{"compound": "VOCl2Br", "space_group": "C2/m", "system": "on the lattice of TaOCl2Br", "method": "r2SCAN+D3(BJ)", "remark": "without LO-TO splitting", "top zone-centre optical mode [cm-1]": 453}
{"compound": "W", "space_group": "Pm3̄n", "system": "under uniaxial strain of +1% in the [110] direction, other dimensions fixed", "method": "PBEsol", "remark": "without LO-TO splitting", "top zone-centre optical mode [cm-1]": 251}
{"compound": "GaAl₄SbAs₄", "space_group": "Imm2", "system": "at 6 GPa", "method": "PBEsol", "remark": "without LO-TO splitting", "top zone-centre optical mode [cm-1]": 394}
{"compound": "Hf2PtS5Se", "space_group": "P3m1", "method": "PET-MAD-S 1.6+D3(BJ) (machine-learned potential)", "remark": "without LO-TO splitting", "top zone-centre optical mode [cm-1]": 338}
{"compound": "Rb4Li2BiSb", "space_group": "Amm2", "system": "-3% uniaxial strain along [001]", "method": "r2SCAN", "remark": "without LO-TO splitting", "top zone-centre optical mode [cm-1]": 440}
{"compound": "Ba₄AsBiO", "space_group": "I4mm", "method": "PBEsol", "remark": "without LO-TO splitting", "top zone-centre optical mode [cm-1]": 277}
{"compound": "ZrPd₂Au", "space_group": "I4/mmm", "method": "HSE06", "remark": "without LO-TO splitting", "top zone-centre optical mode [cm-1]": 176}
{"compound": "Sr2HfSe4", "space_group": "Pbam", "method": "SevenNet-l3i5+D3(BJ) (machine-learned potential)", "remark": "without LO-TO splitting", "top zone-centre optical mode [cm-1]": 202}
{"compound": "CdAg₂TiS₄", "space_group": "I4̄", "method": "PBEsol", "remark": "without LO-TO splitting", "top zone-centre optical mode [cm-1]": 400}
{"compound": "Zn2WMoN4", "space_group": "P-6m2", "method": "MACE-MPA-0 (machine-learned potential)", "remark": "without LO-TO splitting", "top zone-centre optical mode [cm-1]": 576}
{"compound": "MnP-type NiSi", "space_group": "Pnma", "system": "-1% biaxial strain in the (100) plane", "method": "PBEsol", "remark": "without LO-TO splitting", "top zone-centre optical mode [cm-1]": 420, "lab value": "NiSi (Pnma): highest zone-centre phonon = 398 cm⁻¹ (film, Raman scattering at room temperature)"}
{"compound": "InB₂N₂P", "space_group": "I4̄m2", "method": "PET-OMAD-S (machine-learned potential)", "remark": "without LO-TO splitting", "top zone-centre optical mode [cm-1]": 810}
{"compound": "GaSb₄P₂As₃", "space_group": "I4̄m2", "method": "PBEsol", "remark": "without LO-TO splitting", "top zone-centre optical mode [cm-1]": 332}
{"compound": "Li₂H₆PtO₆", "space_group": "P3̄", "system": "biaxially strained by -0.75% in the (0001) plane", "method": "MACE-MPA-0+D3(BJ) (machine-learned potential)", "remark": "without LO-TO splitting", "top zone-centre optical mode [cm-1]": 3299}
{"compound": "Ca₂NiAuIn₄", "space_group": "Amm2", "method": "r2SCAN", "remark": "without LO-TO splitting", "top zone-centre optical mode [cm-1]": 190}
{"compound": "RbNaPtH₂", "space_group": "R3m", "method": "PBEsol", "remark": "without LO-TO splitting", "top zone-centre optical mode [cm-1]": 2053}